Simulation summary

We ran AM05+SOC on cubic Y (space group Fm-3m, #225) (P = 6 GPa) and found that its electronic DOS in a window of about ±0.2 eV centered on the Fermi energy is 1.269 states/eV per atom.

We ran PET-OMat-S (machine-learned potential) on Pb2FeTaO6 (space group P4/mmm) (+2.4% biaxial strain in the (001) plane) (remark: not the ground state) and found that its V/N is 13.6 Å^3/atom.

We ran LDA on cubic NaMoS3 (space group Pm-3m, #221) (P = 6 GPa) and found that its lowest optical-branch frequency at the BZ center (negative for an imaginary mode) is -30.36 cm^-1.

We ran PBE+D3 on rhombohedral ordered Mg0.5Zn0.5O (space group R-3m, #166) (remark: doubtful: it includes the strain energy of another functional's geometry) and found that its ΔE (vs. Amm2 phase) is 0.49 meV per atom.

When zinc blende GaSb (P = 3 GPa) is calculated with LDA, the calculated direct band gap is 0.433 eV. Measurements on GaSb (F-43m) at ambient pressure find a band gap of 0.8 eV (80 K, optical absorption edge).

We ran PW91 on CsCl-type MnHg (space group Pm-3m, #221) and found that its electronic DOS in a window of about ±0.4 eV centered on the Fermi energy is 0.565 states/eV per atom and its max. atomic spin moment ms is 4.158 Bohr magnetons. In the lab, it shows an ordered moment of 3.9 μB (for Mn, neutron diffraction).

When HfVO4 (space group Pc) is calculated with PBEsol (remark: doubtful), the max. atomic spin moment ms is 0.988 Bohr magnetons.

When an ultrathin sheet of GeSb2Se2Te2 (uniaxial ΔL/L0 = +2% along the in-plane direction orthogonal to a shortest lattice vector) is calculated with rVV10 (remark: doubtful), the CBM depth below vacuum is 4.31 eV.